Computed values

At the BEEF-vdW level, FeCoNi<sub>3</sub> (space group Cmcm) shows a near-Fermi-level density of states (DOS, window half-width ≈ 0.2 eV) of 0.909 states/eV per atom, a near-E<sub>F</sub> spin polarization of -68.14 % and a largest atomic spin magnetic moment of 2.713 μ_B.

At the HSE06 level, Au substituting for Zn (site 1 of 2) in CrZn6 (space group I4/mmm) (1 in 24) shows a near-Fermi-level density of states (DOS, window half-width ≈ 0.4 eV) of 0.298 states/eV per atom, a near-E<sub>F</sub> spin polarization of -0.40 %, a cell spin magnetic moment of 0.343 μ_B and a largest atomic spin magnetic moment of 3.706 μ_B.

According to PBEsol, a neutral Pt vacancy (site 2 of 4) in Pt9Pd2Sb (space group P4/mmm) (24-atom cell, from the pure elements) has a formation enthalpy of 1.1 eV.

According to PBEsol+DMFT, MnFe<sub>4</sub>Al<sub>3</sub> (space group P4/mmm) has a largest lasting magnetic moment of any d shell in the paramagnetic regime of 1.754 μ_B and a max. instantaneous d moment of 2.523 μ_B.

According to HSE06+D3, ordered SnS<sub>0.4</sub>Se<sub>1.6</sub> (space group C2/m) has a theoretical electronic band gap of 1.5 eV. Measurements on SnS0.4Se1.6 (alloy, P-3m1) find a band gap of 1.41 eV (300 K, piezoreflectance).

At the r²SCAN+D3(BJ)-ATM level, Sr<sub>2</sub>Ca<sub>3</sub>Zn<sub>2</sub> (space group C2/m) shows a heat of formation of -0.1 eV atom⁻¹.

At the PBEsol level, the (010) surface of Ir7Rh3 (space group C2/m) (3.8 Å film) shows a near-Fermi-level density of states (DOS, window half-width ≈ 0.2 eV) of 1.995 states/eV per atom.

According to r2SCAN, La substituting for Y in YSc<sub>2</sub>Al (space group P4/mmm) (1 in every 8 substituted) has a substitutional energy of 0.2 eV.

At the optB88-vdW level, ordered In<sub>0.5</sub>Ga<sub>0.5</sub>Se (space group P4/mmm) (remark: doubtful) shows an energy relative to the composition-weighted average of InSe and GaSe in their Fm-3m forms of 10.05 meV atom⁻¹.

At the vdW-DF-C09 level, the (001) surface of IrBi2 (space group C2/m) (17.5 Å film) shows a theoretical electronic band gap of 0.0 eV. Experiment gives bulk IrBi2 (monoclinic, P21/c) a band gap of 0 eV (a metal, no gap).

According to r2SCAN, the (001) surface of Fe<sub>2</sub>Ir (space group C2/m) (slab thickness = 5.8 Å) has an average nearest-neighbor distance of 2.498 Å, a distance between the top and bottom atomic planes of the slab of 4.354 Å and a min. internuclear distance of 2.479 Å.

At the BLYP level, a neutral Cu antisite on the Mg site (site 2 of 2) in Mg<sub>2</sub>Cu (space group Fddd) (supercell size: 36 atoms) shows a near-Fermi-level density of states (DOS, window half-width ≈ 0.4 eV) of 0.320 states/eV per atom.

At the PBEsol level, RhPt<sub>2</sub>Zn (space group R-3m) shows a single-crystal elastic constant C12 of 177.2 GPa, a single-crystal elastic constant C13 of 166.0 GPa, a single-crystal elastic constant C33 of 405.5 GPa, a single-crystal elastic constant C44 of 73.27 GPa, a largest atomic spin magnetic moment of 0.318 μ_B and a Poisson's ratio ν<sub>H</sub> in the Hill approximation of 0.336.

At the r2SCAN level, Bi substituting for Sn (site 2 of 2) in MgSn<sub>4</sub>Se<sub>5</sub> (space group C2/m) (1 in every 12 substituted) shows a near-Fermi-level density of states (DOS, window half-width ≈ 0.4 eV) of 0.177 states/eV per atom.

According to HSE12s, the (110) surface of Ag<sub>2</sub>Cu<sub>3</sub>F<sub>8</sub> (space group C2/m) (slab thickness = 5.1 Å) has a largest atomic spin magnetic moment of 0.871 μ_B.

According to vdW-DF2, Co substituting for Fe (site 2 of 4) in TaNb<sub>2</sub>Fe<sub>8</sub>Al (space group P3m1) (1 in every 24 substituted) (remark: doubtful: it includes the strain energy of another functional's geometry) has a substitutional energy of 0.0 eV.

At the PBEsol level, PoSe3 (space group Im-3m) (remark: doubtful) shows a mixing energy relative to Po and Se in the Pm-3m structure of 18.03 meV atom⁻¹.

At the HSE06 level, the (010) surface of Ta<sub>2</sub>Rh<sub>3</sub> (space group Fdd2) (slab thickness = 9.8 Å) (remark: doubtful: it includes the strain energy of another functional's geometry) shows a surface energy γ of 2.9 J m⁻².

According to HSE06, a neutral Ir vacancy (8-fold site) in Ir3InAl2 (space group P4/mmm) (24-atom cell) has a near-Fermi-level density of states (DOS, window half-width ≈ 0.4 eV) of 0.204 states/eV per atom.

At the HLE16 level, the (001) surface of BaHfSe<sub>3</sub> (space group Cmcm) (slab thickness = 10.4 Å) shows a VBM depth below vacuum of 5.8 eV.

At the PBEsol level, FeCo<sub>2</sub>Pt (space group I-4m2) shows a mean atomic volume of 12 A^3/atom.

At the HSE06 level, the (110) surface of PtAu<sub>3</sub> (space group P4/mmm) (slab thickness = 8.1 Å) shows a vacuum work function of 5.2 eV.

According to optB88-vdW, the (11-20) surface of TaMo<sub>2</sub>C (space group P6<sub>3</sub>/mmc) (slab thickness = 7.5 Å) (remark: doubtful: it includes the strain energy of another functional's geometry) has a surface energy γ of 2.8 J m⁻².

At the PBEsol level, Hf<sub>6</sub>Zr<sub>2</sub>Mn (space group P-62m) shows a near-Fermi-level density of states (DOS, window half-width ≈ 0.4 eV) of 1.138 states/eV per atom.

At the HSE06 level, C substituting for N in ditungsten nitride (space group P6<sub>3</sub>/mmc) (1 in every 8 substituted) shows a substitutional energy of 0.5 eV.

According to HSE06, Pb substituting for Sn in BaIn<sub>2</sub>Ir<sub>4</sub>Sn<sub>4</sub> (space group I-42m) (1 in every 12 substituted) (remark: doubtful: it includes the strain energy of another functional's geometry) has a substitutional energy of 0.8 eV.

At the r2SCAN level, Pb substituting for Ta in Ta2NbIn2Se6 (space group C2) (1 in 6) (remark: doubtful: the cells may differ in a second way, such as a distortion that only some of them made, so their differences needn't come from the stated change) shows a unit cell dimension c of 9.133 Å and a ΔV<sub>atom</sub>/V<sub>atom</sub> of 5.471 %.

At the PBEsol level, Zr<sub>6</sub>Fe<sub>3</sub>Al<sub>8</sub>Ni (space group C2) (close dopant pair) (remark: not the ground state; doubtful) shows a near-Fermi-level density of states (DOS, window half-width ≈ 0.4 eV) of 0.898 states/eV per atom.

According to EAM (force field), Zr<sub>2</sub>Pt<sub>12</sub>CuAg (space group I4/mmm) has a bulk elastic modulus of 192 GPa.

At the PBEsol level, Sc<sub>2</sub>PdAg (space group Fm-3m) shows a mean atomic volume of 18 A^3/atom.

At the HSE06 level, Nb substituting for Bi in trirutile MgBi<sub>2</sub>O<sub>6</sub> (1 in every 8 substituted) (remark: doubtful: it includes the strain energy of another functional's geometry) shows a substitutional energy of -7.0 eV.

At the rev-vdW-DF2 level, WMoSSe3 (space group P21/m) shows a mean atomic volume of 20 A^3/atom.